Relaxed structures from a DFT study of Au on Li's site in LiTaO3 (R3c)

They can include metastable forms and reference structures, such as a clean host or a free molecule. Learned potentials proposed many of the starting structures, and made any amorphous part.

A periodic cell (AuLi15O48Ta16, charge +2, net moment 2 μB), relaxed in DD-RSH-CAM with forces of up to 0.23 eV/Å left:
80
Lattice="5.1374 -8.8982 0 -5.1374 -8.8982 0 -5.1374 -2.9661 -9.201" pbc="T T T"
Li -7.654 -16.285 -9.185
Li -2.612 -16.285 -9.186
Li -5.135 -11.919 -9.186
Au 0.005 -11.864 -9.049
Ta -5.138 -14.831 -8.466
Ta -7.594 -10.335 -8.498
Ta -2.665 -10.307 -8.497
Ta -5.154 -6.055 -8.499
O -4.184 -19.5 -7.528
O -4.105 -16.114 -7.514
O -6.767 -15.079 -7.518
O -1.621 -15.061 -7.509
O -4.536 -13.29 -7.52
O -6.691 -11.665 -7.506
O -1.564 -11.67 -7.526
O -4.211 -10.595 -7.5
O -1.956 -8.856 -7.512
O -7.066 -8.845 -7.504
O -4.128 -7.248 -7.499
O -4.516 -4.415 -7.532
Li -5.138 -17.769 -6.916
Li -7.681 -13.363 -6.926
Li -2.588 -13.365 -6.923
Li -5.135 -8.899 -6.784
Ta -2.574 -16.312 -6.16
Ta -5.135 -11.875 -6.16
Ta -2.56 -7.413 -6.159
Ta 0.002 -11.867 -6.078
O -3.59 -17.613 -5.223
O -3.184 -14.779 -5.208
O -6.15 -13.165 -5.203
O -0.998 -13.172 -5.197
O -3.499 -12.098 -5.219
O -5.735 -10.337 -5.214
O -0.628 -10.339 -5.202
O -3.583 -8.697 -5.208
O -6.086 -7.651 -5.206
O -0.933 -7.642 -5.203
O -3.177 -5.874 -5.227
O -3.504 -3.177 -5.193
Li -5.134 -14.832 -4.652
Li -7.676 -10.359 -4.602
Li -2.597 -10.371 -4.606
Li -5.129 -5.965 -4.603
Ta -2.588 -13.371 -3.881
Ta -5.138 -8.899 -3.864
Ta -0.01 -8.873 -3.881
Ta -2.541 -4.453 -3.88
O -1.631 -18.036 -2.916
O -1.555 -14.622 -2.911
O -4.209 -13.567 -2.905
O 0.948 -13.567 -2.92
O -1.946 -11.826 -2.924
O -4.112 -10.188 -2.91
O 1.004 -10.191 -2.917
O -1.611 -9.132 -2.913
O -4.528 -7.362 -2.916
O 0.632 -7.364 -2.908
O -1.556 -5.758 -2.903
O -1.964 -2.93 -2.916
Li -2.513 -16.317 -2.311
Li 0.004 -11.868 -2.272
Li -5.162 -11.817 -2.305
Li -2.595 -7.46 -2.313
Ta 0.046 -14.775 -1.616
Ta -2.538 -10.453 -1.618
Ta 2.499 -10.374 -1.616
Ta 0.002 -5.937 -1.636
O -1.048 -16.089 -0.662
O -3.131 -8.839 -0.664
O -0.951 -1.761 -0.66
O -0.6 -13.293 -0.621
O -3.586 -11.673 -0.605
O 1.546 -11.671 -0.616
O -0.939 -10.62 -0.614
O 1.967 -8.848 -0.609
O -0.987 -7.233 -0.61
O -3.507 -6.167 -0.603
O 1.621 -6.136 -0.607
O -0.628 -4.421 -0.613

A periodic cell (AuLi15O48Ta16, charge +1, net moment 1 μB), relaxed in DD-RSH-CAM with forces of up to 0.23 eV/Å left:
80
Lattice="5.1374 -8.8982 0 -5.1374 -8.8982 0 -5.1374 -2.9661 -9.201" pbc="T T T"
Li -5.166 -11.845 -9.151
Li -2.555 -7.422 -9.186
Ta -5.149 -14.838 -8.459
Ta -2.583 -10.391 -8.467
Ta -7.673 -10.324 -8.441
Ta -5.157 -6 -8.436
O -4.125 -16.12 -7.498
O -6.789 -15.069 -7.527
O -1.635 -15.061 -7.477
O -4.533 -13.31 -7.512
O -6.685 -11.66 -7.512
O -1.589 -11.652 -7.461
O -4.198 -10.615 -7.51
O -1.957 -8.86 -7.518
O -7.047 -8.813 -7.494
O -4.132 -7.265 -7.507
O -4.527 -4.444 -7.494
O -4.13 -19.481 -7.447
Li -2.567 -13.331 -6.909
Li -5.121 -8.926 -6.857
Li -0.006 -8.914 -6.922
Li -2.569 -4.444 -6.891
Ta -2.571 -16.315 -6.164
Ta -5.137 -11.871 -6.175
Ta 0 -11.863 -6.195
Ta -2.569 -7.423 -6.177
O -3.567 -17.615 -5.203
O -3.193 -14.782 -5.201
O -6.152 -13.158 -5.208
O -1.014 -13.147 -5.207
O -3.513 -12.088 -5.207
O -5.746 -10.332 -5.225
O -0.603 -10.323 -5.236
O -3.589 -8.709 -5.218
O -6.088 -7.633 -5.187
O -0.93 -7.631 -5.225
O -3.175 -5.902 -5.214
O -3.52 -3.218 -5.206
Li -2.564 -10.374 -4.674
Li 0.009 -14.816 -4.588
Li -7.698 -10.411 -4.64
Li -0.012 -5.913 -4.573
Ta -2.574 -13.384 -3.909
Ta -5.156 -8.89 -3.883
Ta -0.012 -8.866 -3.927
Ta -2.556 -4.456 -3.889
O -1.628 -9.132 -2.962
O -1.64 -18.054 -2.907
O -1.549 -14.627 -2.912
O -4.181 -13.558 -2.912
O 0.942 -13.593 -2.913
O -1.927 -11.824 -2.912
O -4.124 -10.182 -2.913
O 0.954 -10.212 -2.935
O -4.528 -7.372 -2.911
O 0.612 -7.368 -2.919
O -1.54 -5.731 -2.902
O -1.987 -2.922 -2.918
Li -2.552 -16.298 -2.275
Li 0.007 -11.913 -2.303
Li -2.552 -7.421 -2.301
Li -0.038 -2.995 -2.314
Ta -2.485 -10.438 -1.671
Ta 0.027 -14.793 -1.591
Ta 2.418 -10.378 -1.634
Ta 0.031 -5.939 -1.58
O 1.477 -11.706 -0.651
O -2.982 -8.697 -0.729
O -1.013 -16.141 -0.645
O -0.641 -13.312 -0.612
O -3.626 -11.556 -0.605
O -0.947 -10.607 -0.605
O 1.926 -8.846 -0.625
O -0.957 -7.168 -0.557
O 1.664 -6.152 -0.622
O -3.523 -6.124 -0.573
O -0.579 -4.384 -0.62
Au -4.973 -9.143 -0.508
O -1.161 -1.814 -0.529
Li 2.564 -13.312 -0.025

A periodic cell (AuLi15O48Ta16), relaxed in DD-RSH-CAM with forces of up to 0.20 eV/Å left:
80
Lattice="5.1374 -8.8982 0 -5.1374 -8.8982 0 -5.1374 -2.9661 -9.201" pbc="T T T"
Li -5.165 -11.865 -9.186
Li -7.688 -7.397 -9.19
Li -2.556 -7.44 -9.187
Ta -5.143 -14.833 -8.471
Ta -7.699 -10.36 -8.454
Ta -2.599 -10.384 -8.456
Ta -5.129 -5.955 -8.454
O -4.119 -16.123 -7.512
O -6.771 -15.066 -7.518
O -1.623 -15.061 -7.496
O -4.528 -13.296 -7.521
O -6.697 -11.668 -7.493
O -4.224 -10.6 -7.509
O -1.959 -8.857 -7.501
O -7.066 -8.834 -7.515
O -4.123 -7.254 -7.505
O -4.146 -19.473 -7.438
O -1.604 -11.647 -7.447
O -4.516 -4.462 -7.447
Li -2.57 -13.345 -6.883
Li -5.14 -8.901 -6.874
Li -0.003 -8.902 -6.878
Li -2.572 -4.454 -6.875
Ta -2.567 -16.317 -6.179
Ta -5.144 -11.868 -6.178
Ta 0 -11.87 -6.199
Ta -2.57 -7.426 -6.178
O -3.571 -17.606 -5.213
O -3.184 -14.783 -5.22
O -6.148 -13.166 -5.213
O -1.023 -13.147 -5.216
O -3.516 -12.087 -5.215
O -5.746 -10.334 -5.217
O -0.595 -10.332 -5.221
O -3.586 -8.71 -5.213
O -6.079 -7.65 -5.211
O -0.935 -7.641 -5.217
O -3.179 -5.896 -5.217
O -3.515 -3.211 -5.212
Li -0.008 -14.828 -4.608
Li -2.557 -10.376 -4.609
Li 0.001 -5.935 -4.561
Li -2.567 -1.498 -4.61
Ta -2.581 -13.359 -3.901
Ta -5.143 -8.901 -3.876
Ta -0.007 -8.889 -3.9
Ta -2.563 -4.455 -3.897
O -1.621 -9.149 -2.956
O -1.976 -2.918 -2.951
O -1.644 -18.036 -2.932
O -1.543 -14.62 -2.946
O -4.194 -13.57 -2.917
O 0.938 -13.555 -2.919
O -1.929 -11.828 -2.926
O -4.108 -10.204 -2.936
O 0.992 -10.204 -2.918
O -4.523 -7.351 -2.941
O 0.616 -7.372 -2.92
O -1.562 -5.741 -2.909
Li -2.572 -16.278 -2.285
Li -0.004 -11.867 -2.285
Li -2.533 -7.436 -2.289
Li -0.038 -2.993 -2.286
Ta 0.022 -14.777 -1.611
Ta -2.531 -10.443 -1.617
Ta 2.499 -10.397 -1.612
Ta 0.002 -5.937 -1.567
O -1.158 -15.94 -0.655
O -2.917 -8.814 -0.668
O -0.61 -13.275 -0.63
O -3.574 -11.667 -0.599
O 1.526 -11.693 -0.629
O -0.917 -10.635 -0.629
Au -5.107 -8.901 -0.564
O 1.963 -8.864 -0.606
O -0.98 -7.198 -0.578
O -3.523 -6.159 -0.597
O 1.601 -6.148 -0.587
O -0.601 -4.429 -0.595
O -1.042 -1.925 -0.644

A periodic cell (AuLi15O48Ta16, charge +2), relaxed in DD-RSH-CAM:
80
Lattice="5.1374 -8.8982 0 -5.1374 -8.8982 0 -5.1374 -2.9661 -9.201" pbc="T T T"
Li -2.533 -16.29 -9.134
Li -5.406 -11.857 -9.027
Ta -5.168 -14.806 -8.461
Ta -7.787 -10.346 -8.449
Ta -2.573 -10.312 -8.362
Ta -5.102 -6.001 -8.423
O -4.531 -13.252 -7.551
O -4.222 -10.624 -7.551
O -4.143 -16.084 -7.508
O -1.637 -15.068 -7.529
O -6.766 -15.042 -7.471
O -6.732 -11.661 -7.538
O -7.147 -8.859 -7.497
O -1.913 -8.824 -7.451
O -4.114 -7.289 -7.472
O -4.191 -19.479 -7.395
O -4.572 -4.468 -7.421
O -1.634 -11.605 -7.305
Li -7.738 -13.307 -6.984
Li -5.1 -17.779 -6.898
Li -2.58 -13.345 -6.889
Li -5.202 -8.927 -6.888
Ta -2.596 -16.297 -6.167
Ta -5.141 -11.88 -6.177
Ta -2.572 -7.412 -6.162
Ta -0.017 -11.883 -6.137
O -5.735 -10.314 -5.291
O -3.616 -17.569 -5.199
O -3.189 -14.771 -5.188
O -6.151 -13.187 -5.23
O -3.557 -12.104 -5.173
O -3.563 -8.715 -5.199
O -6.089 -7.633 -5.239
O -3.229 -5.904 -5.18
O -3.491 -3.194 -5.189
O -1.018 -13.155 -5.126
O -0.599 -10.355 -5.106
O -0.961 -7.619 -5.148
Li -7.687 -10.322 -4.832
Li -0.056 -14.847 -4.652
Li -2.586 -10.417 -4.579
Li 0.025 -5.934 -4.536
Ta -2.548 -4.507 -3.965
Ta -2.597 -13.37 -3.856
Ta -5.134 -8.893 -3.927
Ta -0.08 -8.875 -3.879
O -1.663 -18.089 -3.061
O -4.197 -13.625 -2.861
O 0.97 -13.49 -2.904
O -2.022 -11.797 -2.875
O -4.15 -10.182 -2.921
O -1.658 -9.102 -2.852
O 0.623 -7.402 -2.877
O -4.589 -7.344 -2.911
O -1.551 -5.749 -2.909
O -1.891 -2.976 -2.933
O -1.563 -14.621 -2.85
O 0.978 -10.176 -2.819
Li -2.59 -16.319 -2.465
Li -5.098 -11.919 -2.291
Li -0.096 -11.824 -2.298
Li -2.589 -7.393 -2.29
Ta 2.531 -10.548 -1.789
Ta 0.093 -14.687 -1.645
Ta -2.61 -10.421 -1.58
Ta -0.032 -6 -1.548
O -0.785 -1.926 -0.775
O -0.598 -13.206 -0.654
O 1.569 -11.61 -0.597
O -1.007 -10.546 -0.573
O -3.51 -8.883 -0.595
O 2.691 -8.881 -0.614
Au 4.7 -8.904 -0.568
O -1.093 -7.294 -0.622
O 1.626 -6.286 -0.581
O -3.461 -6.12 -0.637
O -3.529 -11.713 -0.549
O -0.579 -4.49 -0.54
O -0.82 -15.89 -0.377
Li -2.545 -13.373 -0.11

A periodic cell (AuLi15O48Ta16, charge +1, net moment 1 μB), relaxed in HSE06 with forces of up to 0.22 eV/Å left:
80
Lattice="5.1374 -8.8982 0 -5.1374 -8.8982 0 -5.1374 -2.9661 -9.201" pbc="T T T"
Li -5.143 -11.872 -9.178
Li -7.673 -7.397 -9.143
Ta -5.14 -14.82 -8.456
Ta -7.709 -10.369 -8.468
Ta -2.62 -10.338 -8.434
Ta -5.105 -5.993 -8.439
O -4.169 -19.476 -7.463
O -4.131 -16.129 -7.51
O -1.629 -15.058 -7.514
O -6.774 -15.048 -7.502
O -4.5 -13.277 -7.534
O -6.699 -11.685 -7.517
O -1.597 -11.669 -7.488
O -4.239 -10.567 -7.508
O -7.078 -8.852 -7.515
O -1.934 -8.848 -7.481
O -4.116 -7.305 -7.493
O -4.512 -4.478 -7.454
Li -5.125 -17.805 -6.9
Li -2.565 -13.352 -6.882
Li -7.715 -13.335 -6.913
Li -5.172 -8.899 -6.845
Ta -2.57 -16.316 -6.174
Ta -5.139 -11.866 -6.177
Ta 0.006 -11.872 -6.197
Ta -2.566 -7.418 -6.163
O -3.57 -17.623 -5.21
O -3.198 -14.784 -5.216
O -6.136 -13.193 -5.228
O -1.02 -13.155 -5.209
O -3.513 -12.077 -5.211
O -5.761 -10.332 -5.224
O -0.62 -10.342 -5.215
O -3.561 -8.724 -5.188
O -6.064 -7.637 -5.222
O -0.92 -7.621 -5.2
O -3.212 -5.897 -5.21
O -3.49 -3.195 -5.236
Li -7.7 -10.387 -4.664
Li -0.026 -14.823 -4.631
Li -2.558 -10.395 -4.58
Li 0.024 -5.931 -4.564
Ta -2.582 -13.361 -3.89
Ta -5.122 -8.891 -3.881
Ta -0.032 -8.879 -3.908
Ta -2.534 -4.458 -3.928
O -1.94 -2.917 -2.972
O -1.638 -18.012 -2.923
O -1.542 -14.629 -2.916
O -4.206 -13.581 -2.906
O 0.941 -13.495 -2.94
O -1.952 -11.813 -2.92
O -4.129 -10.206 -2.911
O 0.988 -10.232 -2.913
O -1.631 -9.124 -2.915
O 0.641 -7.393 -2.919
O -4.523 -7.346 -2.915
O -1.56 -5.757 -2.916
Li -2.575 -16.265 -2.304
Li -0.047 -11.844 -2.294
Li -2.566 -7.436 -2.269
Li -0.014 -2.982 -2.295
Ta 2.478 -10.429 -1.671
Ta 0.086 -14.704 -1.635
Ta -2.547 -10.43 -1.589
Ta -0.018 -5.963 -1.579
O -0.615 -13.219 -0.658
O -3.211 -8.845 -0.652
O -0.898 -1.958 -0.732
O -3.536 -11.701 -0.575
O 1.567 -11.69 -0.608
O -0.923 -10.568 -0.611
O 2.052 -8.872 -0.615
O -1.016 -7.281 -0.625
O 1.641 -6.184 -0.617
O -3.474 -6.124 -0.624
O -0.608 -4.485 -0.562
Au -0.302 -17.813 -0.512
O -0.983 -15.892 -0.525
Li -2.532 -13.363 -0.013

A periodic cell (AuLi15O48Ta16, charge +3, atomic moments summing to 0.9 μB), relaxed in r2SCAN with forces of up to 0.26 eV/Å left:
80
Lattice="5.1374 -8.8982 0 -5.1374 -8.8982 0 -5.1374 -2.9661 -9.201" pbc="T T T"
Li -7.636 -16.255 -9.166
Li -2.631 -16.284 -9.168
Li -5.104 -11.938 -9.167
Au 0.025 -11.882 -8.956
Ta -5.136 -14.833 -8.467
Ta -7.545 -10.332 -8.534
Ta -2.688 -10.258 -8.53
Ta -5.146 -6.089 -8.485
O -4.236 -19.529 -7.609
O -1.514 -11.731 -7.619
O -4.119 -16.151 -7.521
O -6.788 -15.064 -7.522
O -1.646 -15.052 -7.518
O -4.507 -13.283 -7.525
O -6.703 -11.697 -7.514
O -4.215 -10.582 -7.499
O -7.05 -8.86 -7.502
O -1.916 -8.855 -7.505
O -4.141 -7.308 -7.493
O -4.467 -4.484 -7.435
Li -5.151 -17.762 -6.915
Li -7.652 -13.374 -6.904
Li -2.597 -13.383 -6.949
Li -5.133 -8.914 -6.73
Ta -2.58 -16.321 -6.16
Ta -5.129 -11.876 -6.161
Ta -2.563 -7.406 -6.15
Ta 0.013 -11.885 -6.041
O -3.596 -17.653 -5.232
O -3.227 -14.779 -5.216
O -6.143 -13.187 -5.206
O -0.981 -13.215 -5.192
O -3.464 -12.078 -5.233
O -5.756 -10.327 -5.224
O -0.675 -10.346 -5.21
O -3.571 -8.721 -5.204
O -6.074 -7.632 -5.212
O -0.917 -7.617 -5.194
O -3.2 -5.855 -5.225
O -3.472 -3.106 -5.174
Li -5.147 -14.827 -4.677
Li -2.621 -10.371 -4.599
Li -7.654 -10.324 -4.582
Li -5.117 -5.984 -4.578
Ta -2.59 -13.389 -3.897
Ta -5.134 -8.901 -3.869
Ta -0.025 -8.872 -3.882
Ta -2.541 -4.426 -3.872
O -1.65 -18.013 -2.927
O -1.571 -14.653 -2.915
O -4.238 -13.536 -2.913
O 0.93 -13.523 -2.931
O -1.917 -11.835 -2.927
O -4.117 -10.218 -2.922
O 0.988 -10.216 -2.908
O -1.638 -9.099 -2.887
O 0.663 -7.36 -2.908
O -4.507 -7.347 -2.928
O -1.578 -5.786 -2.907
O -1.905 -2.92 -2.88
Li -2.503 -16.322 -2.32
Li -5.139 -11.807 -2.305
Li -2.618 -7.437 -2.347
Li 0.008 -11.873 -2.24
Ta -0.011 -5.918 -1.672
Ta 0.047 -14.767 -1.626
Ta -2.532 -10.488 -1.64
Ta 2.486 -10.357 -1.629
O -1.06 -16.076 -0.667
O -0.617 -13.265 -0.639
O -3.585 -11.703 -0.603
O 1.58 -11.678 -0.601
O -0.93 -10.585 -0.61
O -3.274 -8.871 -0.641
O 1.946 -8.824 -0.623
O -0.979 -7.292 -0.64
O -3.488 -6.161 -0.617
O 1.619 -6.078 -0.599
O -0.676 -4.404 -0.622
O -0.879 -1.634 -0.627

A periodic cell (AuLi15O48Ta16), relaxed in r2SCAN with forces of up to 0.30 eV/Å left:
80
Lattice="5.1374 -8.8982 0 -5.1374 -8.8982 0 -5.1374 -2.9661 -9.201" pbc="T T T"
Li -2.552 -16.293 -9.168
Li -5.165 -11.867 -9.165
Li -2.554 -7.44 -9.165
Ta -5.143 -14.834 -8.477
Ta -7.7 -10.352 -8.452
Ta -2.608 -10.387 -8.453
Ta -5.122 -5.961 -8.452
O -4.131 -16.154 -7.516
O -6.792 -15.041 -7.52
O -1.642 -15.034 -7.502
O -4.495 -13.292 -7.525
O -6.71 -11.699 -7.498
O -4.251 -10.573 -7.513
O -1.925 -8.854 -7.508
O -7.029 -8.825 -7.52
O -4.133 -7.29 -7.51
O -4.168 -19.444 -7.437
O -1.617 -11.681 -7.449
O -4.48 -4.457 -7.448
Li -2.571 -13.346 -6.862
Li -0.003 -8.899 -6.857
Li -2.57 -4.454 -6.855
Li -5.14 -8.9 -6.849
Ta -2.565 -16.319 -6.183
Ta -5.144 -11.865 -6.18
Ta -0.001 -11.869 -6.197
Ta -2.572 -7.429 -6.181
O -3.56 -17.636 -5.217
O -3.219 -14.778 -5.226
O -6.136 -13.2 -5.22
O -1.012 -13.18 -5.223
O -3.496 -12.062 -5.219
O -5.781 -10.328 -5.218
O -0.631 -10.326 -5.229
O -3.574 -8.742 -5.214
O -6.059 -7.623 -5.211
O -0.914 -7.612 -5.222
O -3.211 -5.891 -5.223
O -3.493 -3.185 -5.219
Li -0.007 -14.826 -4.591
Li -2.557 -10.377 -4.592
Li -2.569 -1.497 -4.592
Li 0.001 -5.934 -4.541
Ta -2.581 -13.358 -3.905
Ta -5.143 -8.902 -3.876
Ta -0.01 -8.891 -3.904
Ta -2.563 -4.453 -3.899
O -1.551 -14.655 -2.951
O -1.647 -9.124 -2.96
O -4.484 -7.342 -2.952
O -1.941 -2.908 -2.957
O -1.671 -18.007 -2.942
O -4.215 -13.544 -2.923
O 0.917 -13.526 -2.929
O -1.893 -11.824 -2.937
O -4.119 -10.243 -2.946
O 0.976 -10.237 -2.929
O 0.65 -7.367 -2.928
O -1.573 -5.772 -2.915
Li -0.003 -11.867 -2.264
Li -2.531 -7.434 -2.27
Li 2.565 -7.378 -2.265
Li -0.039 -2.994 -2.265
Ta 0.032 -14.771 -1.62
Ta -2.532 -10.455 -1.626
Ta 2.488 -10.392 -1.621
Ta 0.002 -5.936 -1.572
O -1.152 -15.965 -0.661
O -2.937 -8.808 -0.674
O -0.643 -13.272 -0.636
O -3.562 -11.705 -0.604
O 1.539 -11.724 -0.634
O -0.899 -10.607 -0.634
Au -5.101 -8.9 -0.571
O 1.926 -8.855 -0.61
O -0.968 -7.232 -0.581
O -3.496 -6.13 -0.601
O 1.623 -6.121 -0.589
O -0.636 -4.424 -0.597
O -1.024 -1.906 -0.649

A periodic cell (AuLi15O48Ta16, charge +1, net moment 1 μB), relaxed in DD-RSH-CAM with forces of up to 0.11 eV/Å left:
80
Lattice="5.1374 -8.8982 0 -5.1374 -8.8982 0 -5.1374 -2.9661 -9.201" pbc="T T T"
Li -5.153 -11.873 -9.182
Li -7.671 -7.398 -9.149
Ta -5.142 -14.821 -8.46
Ta -7.709 -10.369 -8.467
Ta -2.619 -10.339 -8.436
Ta -5.106 -5.993 -8.445
O -4.16 -19.49 -7.461
O -4.126 -16.11 -7.506
O -6.761 -15.059 -7.5
O -1.618 -15.073 -7.513
O -4.518 -13.279 -7.532
O -6.696 -11.669 -7.514
O -1.586 -11.648 -7.483
O -4.226 -10.583 -7.508
O -7.094 -8.853 -7.515
O -1.949 -8.85 -7.482
O -4.112 -7.284 -7.49
O -4.531 -4.474 -7.456
Li -5.125 -17.808 -6.909
Li -7.719 -13.333 -6.921
Li -2.565 -13.348 -6.89
Li -5.172 -8.899 -6.858
Ta -2.572 -16.317 -6.175
Ta -5.14 -11.867 -6.178
Ta 0.003 -11.872 -6.192
Ta -2.568 -7.419 -6.169
O -3.575 -17.607 -5.208
O -3.181 -14.786 -5.212
O -6.144 -13.175 -5.223
O -1.027 -13.142 -5.208
O -3.526 -12.09 -5.208
O -5.745 -10.334 -5.225
O -0.601 -10.344 -5.208
O -3.567 -8.709 -5.19
O -6.076 -7.648 -5.219
O -0.934 -7.636 -5.196
O -3.192 -5.899 -5.208
O -3.503 -3.208 -5.229
Li -7.699 -10.387 -4.679
Li -5.114 -14.829 -4.57
Li -0.026 -14.822 -4.639
Li -2.559 -10.395 -4.586
Ta -2.582 -13.361 -3.89
Ta -5.125 -8.894 -3.888
Ta -0.031 -8.88 -3.91
Ta -2.541 -4.46 -3.928
O -1.954 -2.921 -2.966
O -1.617 -18.029 -2.915
O -1.54 -14.612 -2.913
O -4.195 -13.593 -2.904
O 0.952 -13.516 -2.932
O -1.968 -11.814 -2.916
O -4.124 -10.184 -2.907
O 0.995 -10.213 -2.903
O -1.618 -9.136 -2.913
O -4.542 -7.354 -2.908
O 0.624 -7.394 -2.916
O -1.555 -5.74 -2.912
Li -2.58 -16.268 -2.316
Li -0.05 -11.848 -2.303
Li -2.567 -7.439 -2.272
Li -0.017 -2.974 -2.293
Ta 2.481 -10.439 -1.675
Ta 0.078 -14.712 -1.635
Ta -2.548 -10.429 -1.593
Ta -0.018 -5.962 -1.581
O -0.596 -13.224 -0.654
O -3.202 -8.845 -0.65
O -0.902 -1.945 -0.724
O -3.54 -11.686 -0.575
O 1.561 -11.673 -0.606
O -0.936 -10.581 -0.607
O 2.104 -8.88 -0.611
O -1.023 -7.264 -0.623
O 1.627 -6.202 -0.611
O -3.489 -6.136 -0.62
O -0.589 -4.484 -0.562
Au -0.282 -17.81 -0.504
O -0.99 -15.897 -0.532
Li -2.531 -13.361 -0.027
